Computed values

Q: What does DFT-PBE give for ordered Sn₀.₂₅Si₀.₇₅O₂ in #5 (remark: doubtful: it includes the strain energy of another functional's geometry)?
A: The formation energy is -2.3 eV per atom.

Task: estimate the DFT-r2SCAN result for Co2ZrV2 in I4/mmm (remark: doubtful: it includes the strain energy of another functional's geometry).
Answer: formation energy 0.1 eV per atom

Q: What does DFT-PBEsol give for PbCdTe₂ in #227?
A: The formation energy is -0.3 eV per atom.

Task: estimate the PET-OMat-S (machine-learned potential) result for GeGa₂Te₄ in #119.
Answer: formation energy -0.1 eV per atom

Task: estimate the rev-vdW-DF2 result for MgCuO₂ in #129.
Answer: formation energy -1.5 eV per atom

Task: estimate the DFT-PBEsol result for ScBiAl₂O₆ in #123.
Answer: formation energy -2.6 eV per atom

Q: What does SevenNet-0 (machine-learned potential) give for Ba₃HfTi₂O₉ in #25?
A: The formation energy is -3.2 eV per atom.

Task: estimate the DFT (LDA) result for chromium diselenide (CrSe₂) in #227 (remark: doubtful: it includes the strain energy of another functional's geometry).
Answer: formation energy -0.3 eV per atom

Task: estimate the DFT-PBE result for scheelite-type hafnium germanate (remark: doubtful).
Answer: formation energy -2.5 eV per atom

Experimentally, FeAs2 (Pnnm) has a formation enthalpy of -86 kJ/mol (powder, high-temperature calorimetry by Stolyarova).
Q: What does DFT-PBE give for iron diarsenide (FeAs₂) in #58?
A: The formation energy is -0.3 eV per atom.

Q: What does DFT-PBEsol give for InGa3P4 in R3m?
A: The formation energy is -0.3 eV per atom.

Q: What does rev-vdW-DF2 give for PbTi2ZrS6 in P4/mmm (remark: doubtful: it includes the strain energy of another functional's geometry)?
A: The formation energy is -1.0 eV per atom.

Q: What does DFT-PBE give for TaMoN2 in P3m1 (remark: doubtful: it includes the strain energy of another functional's geometry)?
A: The formation energy is -0.7 eV per atom.

Task: estimate the DFT-PBE result for ScBa₂TaO₆ in #123 (P4/mmm order with 67% unlike pairs).
Answer: formation energy -3.1 eV per atom

Task: estimate the DFT-PBEsol result for ordered Ta₀.₅Nb₀.₅Co₂ in #187 (spins ferromagnetic) (remark: doubtful: it includes the strain energy of another functional's geometry).
Answer: formation energy -0.2 eV per atom

Task: estimate the revTPSS result for lanthanum lutetium oxide (LaLuO₃) in #156.
Answer: formation energy -3.5 eV per atom

Q: What does PBE+U give for Sr₃ScMnO₆ in #15?
A: The formation energy is -3.1 eV per atom.

Task: estimate the WC result for Sr₂ZrPbO₆ in #123.
Answer: formation energy -2.6 eV per atom

Task: estimate the revPBE result for ordered Sn₀.₁₈₇₅Si₀.₃₁₂₅Ge₀.₅ in #8 (Cm order with 50% unlike pairs) (remark: doubtful: it includes the strain energy of another functional's geometry).
Answer: formation energy 0.1 eV per atom

Task: estimate the DFT (LDA) result for AgTaNbMo₃ in #35.
Answer: formation energy 0.1 eV per atom

Task: estimate the DFT-PBE result for TiMnGa2 in Cmmm (remark: doubtful: it includes the strain energy of another functional's geometry).
Answer: formation energy -0.3 eV per atom

Task: estimate the DFT-PBE result for Cu₂GaScO₄ in #164.
Answer: formation energy -1.8 eV per atom

Task: estimate the DFT-r2SCAN result for Ba₂SrTeO₆ in #148.
Answer: formation energy -2.6 eV per atom

Q: What does DFT-PBEsol give for MgVPI in #123 (remark: doubtful: it includes the strain energy of another functional's geometry)?
A: The formation energy is -0.1 eV per atom.